{"compound": "cubic sodium tetrahydrogallate", "space_group": "F-43m", "method": "HISS", "second-order elastic constant C44 [GPa]": 2.12, "isotropic Poisson ratio (VRH)": 0.398, "polycrystalline longitudinal elastic wave velocity v_l [km/s]": 2.958, "polycrystalline transverse sound velocity [km/s]": 1.220, "θ_D^el [K]": 172.1}
{"compound": "Hf2Ni2AlSb", "space_group": "I-42d", "method": "r²SCAN", "calculated energy gap [eV]": 0.64}
{"compound": "CoPt3", "space_group": "C2/m", "system": "+3.6% biaxial strain in the (001) plane", "method": "r²SCAN", "magnetic moment [μ_B/atom]": 0.80, "experiment": "unstrained Co0.25Pt0.75 (Pm-3m): saturation moment per atom 0.7 μB"}
{"compound": "trigonal LiLaTe2", "space_group": "P-3m1", "method": "MGGAC", "hole effective mass (harmonic mean over directions) [m0]": 0.537}
{"compound": "rhombohedral ordered MgS0.5Te0.5", "space_group": "R3m", "method": "PBEsol+D3", "formation energy from the elements [eV atom⁻¹]": -1.08}
{"compound": "orthorhombic NiZnSi", "space_group": "Imma", "method": "HSE", "formation energy from the elements [eV atom⁻¹]": -0.15}
{"compound": "Sn3GeO8", "space_group": "Immm", "method": "r²SCAN+D3(BJ)", "remark": "doubtful: it includes the strain energy of another functional's geometry", "excess enthalpy over a mechanical mixture of P42/mnm GeO2 and P42/mnm SnO2 [meV/atom]": 34.94}
{"compound": "rhombohedral NaLi2SbBr6", "space_group": "R-3", "method": "PET-OMat-S (machine-learned potential)", "remark": "without LO-TO splitting", "highest optical phonon frequency at Γ [1/cm]": 254}